Computed values

SnNF (F4̄3m, cubic) | PET-MAD-S 1.6 (machine-learned potential) | volume: 12 Å³ per atom
cubic perovskite barium ruthenium trioxide, +2% strain applied along the [111] axis | SevenNet-0 (machine-learned potential) | volume: 14 Å³ per atom [experiment: unstrained BaRuO3 (R-3m): volume 13.78 Å³/atom (diffraction)]